First-principles data

LaAlO3 (space group Imma) by r2SCAN → mean atomic volume 10.9 Å³ per atom [lab value: LaAlO3 (Pm-3m): volume 11.08 Å³/atom (diffraction)]
Hf5ZrN5 (space group C2/m) by r2SCANh → mean atomic volume 12.7 Å³ per atom
Ag16BiIn15Se16S16 (space group C2) by HSEsol → mean atomic volume 25.6 Å³ per atom
ZrGa15Bi8P8 (space group C2) by r2SCAN+rVV10 → mean atomic volume 25.4 Å³ per atom
U2ScNi9 (space group R3m), spin-paired calculation by r2SCAN → mean atomic volume 13.2 Å³ per atom
HfMn3Pd12 (space group P4/mmm) by r2SCAN → mean atomic volume 15.1 Å³ per atom
Ta (space group P4_2/mnm), spin-paired calculation by r2SCAN → mean atomic volume 18.9 Å³ per atom [lab value: Ta (P-421m): volume 18.44 Å³/atom (295 K, diffraction)]
TlLaMo2O8 (space group I-4) by HSE06 → mean atomic volume 15.5 Å³ per atom
NaFeSnO4 (space group Pmc21) by r2SCAN+U → mean atomic volume 11.3 Å³ per atom
In7Te10 (space group R32) by r2SCAN → mean atomic volume 38.0 Å³ per atom [lab value: volume 35.52 Å³/atom (diffraction)]
In17RuSe27 (space group P1) by r2SCAN+rVV10 → mean atomic volume 26.1 Å³ per atom
FeAs3O9 (space group Cc) by r2SCAN+U → mean atomic volume 13.8 Å³ per atom
CaRh2O4 (space group Pnma) by r2SCAN+rVV10 → mean atomic volume 10.7 Å³ per atom [lab value: volume 10.48 Å³/atom (diffraction)]
Rh34AsS30 (space group P4/mmm), no spin by r2SCAN → mean atomic volume 15.3 Å³ per atom
LiTmMo2O8 (space group P2/c), no spin by r2SCAN → mean atomic volume 11.8 Å³ per atom
MnGa4Al (space group I4/mcm) by r2SCAN → mean atomic volume 16.6 Å³ per atom
YMnW2O8 (space group P2/c) by r2SCANh → mean atomic volume 11.9 Å³ per atom
Y8Sc7O20(AsO4) (space group P-1), spin-paired calculation by r2SCAN0 → mean atomic volume 12.1 Å³ per atom
CoPtO2 (space group R-3m) by r2SCAN → mean atomic volume 10.2 Å³ per atom
Cu3Al (space group Pmmn) by r2SCAN → mean atomic volume 12.0 Å³ per atom
Y15PdAu16 (space group Fm-3m) by r2SCAN → mean atomic volume 22.7 Å³ per atom
Ca3PdGe3 (space group C2/m) by r2SCAN → mean atomic volume 22.6 Å³ per atom
CaTm2Se4 (space group P2/m) by HSE06 → mean atomic volume 27.7 Å³ per atom
9R-BaMnO3 (space group R-3m) by r2SCAN → mean atomic volume 12.9 Å³ per atom [lab value: volume 12.93 Å³/atom (diffraction)]
Sn5Nb3O12F (space group P6_3/m) by r2SCAN → mean atomic volume 17.3 Å³ per atom
Zr3TaSe8 (space group P-3m1) by r2SCAN+D4 → mean atomic volume 25.0 Å³ per atom
pseudobrookite-type Ga2TiO5 by HSE06 → mean atomic volume 11.1 Å³ per atom
Cu8Ga7VO16 (space group C2/m) by r2SCANh → mean atomic volume 10.9 Å³ per atom
FeCo2Al4 (space group I4/mmm) by r2SCAN → mean atomic volume 13.1 Å³ per atom
YAg4Ir3(SO4)8 (space group C2/m) by HSE06 → mean atomic volume 13.7 Å³ per atom
Zn3BeS4 (space group R3m) by r2SCAN → mean atomic volume 18.3 Å³ per atom
YZrGe (space group P4/nmm) by r2SCAN+rVV10 → mean atomic volume 23.0 Å³ per atom